First-principles data

Within LDA, YCo2Ge2 in I4/mmm (+3% biaxial strain in the (001) plane) is found to have a mean atomic volume of 15.4 Å3/atom.
CdHgSSe3Zn2 in Cm, no. 8 ((001) biaxial strain, ε = -0.75%) was studied in r2SCAN, where its mean atomic volume equals 24.7 Å3/atom.
antimonselite (Sb2Se3) was studied in BEEF-vdW, where its mean atomic volume equals 30.5 Å3/atom. When it is measured, the volume is 26.92 Å³/atom (diffraction).
GaNZr3 in Cmcm, no. 63 was studied in PBEsol, where its mean atomic volume equals 16.7 Å3/atom.
In2Al2PSb3 in R3m was studied in HSE06, where its mean atomic volume equals 29.7 Å3/atom.
Within HSE06+D3, S in C2221, no. 20 ((001) biaxial strain, ε = -0.75%) is found to have a mean atomic volume of 27.6 Å3/atom. Measurements on unstrained S (Fddd) find a volume of 25.52 Å³/atom (diffraction).
Within r²SCAN+D3(BJ), CH2ClF in P21, no. 4 (pressurized to 1 GPa) is found to have a mean atomic volume of 11.8 Å3/atom. Experiment gives CH2ClF (P21) at ambient pressure a volume of 13.39 Å³/atom (30 K, diffraction).
K2PdO2 in Cmc21 was studied in MS-B86bl, where its mean atomic volume equals 17.6 Å3/atom.